Crystal; Space group; System; measured; Functional; Remark; Result
Ga5In2As2Sb5; Cm; +0.5% (100) biaxial strain; -; PET-OMat-S (machine-learned potential); -; "energy relative to the unstrained structure 0.406 meV atom⁻¹; ⟨σ∥⟩ (tension positive) 0.439 GPa"
NaSb; P4/mmm; -; -; GGA-PBEsol; -; bulk modulus B0 37 GPa
ordered Ge0.5Si0.5O2; P321; -; -; rev-vdW-DF2; doubtful: it includes the strain energy of another functional's geometry; formation energy -2.2 eV/atom
ordered Cd0.5Zn0.5Se0.5Te0.5; P3m1; -; -; PBE+D3; without LO-TO splitting; maximum zone-center phonon frequency (no LO-TO splitting) 220 cm-1
SnGe2Te3; P1; P1 ordering, 56% unlike pairs; -; GGA-PBEsol; -; relative energy vs. Cm ordering 0.601 meV atom⁻¹
Sc4AlN5; R-3m; -; -; SevenNet-l3i5+D3(BJ) (machine-learned potential); -; atomic volume 11 Å³/atom
ordered Ga0.75Al0.25P; P3m1; +1% strain applied along the [0001] axis; -; GGA-PBEsol; -; "harmonic average of the effective mass of holes over crystal directions 0.281 mₑ; energy relative to the unstrained structure 1.007 meV atom⁻¹; tension-positive uniaxial stress 1.698 GPa"
ordered Si0.5Ge0.125Sn0.375; P2; -3% (001) biaxial strain; -; GGA-PBE; -; "electronic density of states near the Fermi level (within about 0.2 eV) 0.052 states/eV per atom; energy relative to the unstrained structure 16.31 meV atom⁻¹; ⟨σ∥⟩ (tension positive) -3.434 GPa"
Ge2N2O; Cmc21; -; -; GGA-PBE; -; harmonic average of the effective mass of holes over crystal directions 1.522 mₑ
La2CaS4; I-42d; -1% (001) biaxial strain; -; GGA-PBEsol; -; electron band mass 0.52 mₑ
MgZn2O3; R3; +2.4% biaxial strain in the (0001) plane; MgZn2O3 (alloy, P63mc): band gap = 3.99 eV (film, optical transmission); GGA-PBEsol; -; computed minimum vertical band gap 1.425 eV
ZnCd2S3; I-4m2; -; -; GGA-PBEsol; -; atomic volume 23 Å³/atom
ordered Ba0.5Ca0.5HfO3; Amm2; -; -; TPSS; doubtful; harmonic average of the effective mass of holes over crystal directions 1.707 mₑ
Al5Co3; Pm; -; -; GGA-PBEsol; -; formation energy -0.3 eV/atom
monoclinic NiP2; -; (100) in-plane biaxial strain of +1.6%, no out-of-plane cell relaxation; -; GGA-PBEsol; -; wavenumber of the lowest-lying optical phonon at the Brillouin zone centre (negative if imaginary) 104.3 cm-1
HfZr2TiS8; P-42m; -; -; GGA-PBE; without LO-TO splitting; maximum zone-center phonon frequency (no LO-TO splitting) 372 cm-1
MoVCl6; P-31m; -2% (10-10) biaxial strain; -; rVV10; -; "electronic density of states near the Fermi level (within about 0.2 eV) 0.602 states/eV per atom; spin polarization near the Fermi level 80.86 %; maximum local spin moment 1.402 Bohr magnetons; energy relative to the unstrained structure 4.111 meV atom⁻¹; ⟨σ∥⟩ (tension positive) -1.515 GPa"
AlPt2Ir2As; P4mm; -; -; GGA-PBEsol; -; computed energy band gap 0.0 eV
GePbCSn; P3m1; -; -; rev-vdW-DF2; -; electronic density of states near the Fermi level (within about 0.2 eV) 0.310 states/eV per atom
CuTe2Cl; -; isolated sheet, biaxial in-plane strain ε = +3.6%; -; WC; -; ionization potential 5.2 eV
Mn6IrNiN2; Fm-3m; -; -; GGA-PBE; -; "electronic density of states near the Fermi level (within about 0.2 eV) 1.071 states/eV per atom; spin polarization near the Fermi level 28.42 %; maximum local spin moment 2.439 Bohr magnetons"
AlGa2As3; Imm2; -1.6% strain applied along the [010] axis; -; GGA-PBEsol; -; atomic volume 23 Å³/atom
Ti2GdNaO6; Pmn21; -; -; PBE+U; -; maximum local spin moment 6.840 Bohr magnetons
IrRu; P4/mmm; +0.75% (001) biaxial strain; -; GGA-PBEsol; -; "electronic density of states near the Fermi level (within about 0.2 eV) 0.911 states/eV per atom; average vF 6.861 10⁵ m/s; energy relative to the unstrained structure 3.001 meV atom⁻¹; ⟨σ∥⟩ (tension positive) 4.822 GPa"